CSe2 [#60], under 6 GPa by LDA -> calculated band gap 0.95 eV
Mn2CuC [R-3m] by mBEEF -> net magnetization 1.39 μB per atom
Cu2GeHgSeTe3 [#8], +2.4% isotropic strain within the (001) plane by WC -> electronic density of states near the Fermi level (within about 0.2 eV) 0.067 states/eV per atom
Au4HfScSi2 [#38] by HSE06 -> cell volume per atom 17.5 Å³ per atom
BiO2Yb [#166] by r2SCAN (remark: 4f levels left out) -> calculated band gap 0.00 eV
Mg2O8STe [#115] by r2SCAN -> formation energy from the elements -1.82 eV atom⁻¹
AsB2In2N3 [#44] by r2SCAN -> unit cell dimension a 3.302 Å, unit-cell parameter b 9.515 Å, length of lattice vector c 6.788 Å, ρ 5.734 g/cc, mean nearest-neighbor separation 1.739 Å
AlSbSe [#11] by LDA (remark: doubtful: it includes the strain energy of another functional's geometry) -> formation energy from the elements -0.42 eV atom⁻¹
CdIn4La4Mg4Zn3 [#215] by PBEsol -> Hill-averaged Poisson ratio 0.339, polycrystalline longitudinal sound velocity 3.612 km/s, polycrystalline transverse sound velocity 1.785 km/s, θD from the mean sound velocity 206.5 K
HfS8SnTiZr [#10] by SOGGA11 (remark: doubtful: it includes the strain energy of another functional's geometry) -> formation energy from the elements -1.15 eV atom⁻¹
wurtzite-derived beta-CuGaO2 by HSE06 -> calculated minimum direct band gap 1.280 eV, median optical transition energy 6.897 eV [experiment: band gap 1.47 eV (powder, diffuse reflectance absorption edge)]
Ag4Te4Zr [#121] by PET-OMat-S (machine-learned potential) -> cell volume per atom 31.0 Å³ per atom